DFT results

r2SCAN meta-GGA gives Ba3Te2O9 (P63/mmc, #194) a volume of 15.3 Å³ per atom. When it is measured, the volume is 15.19 Å³/atom (diffraction).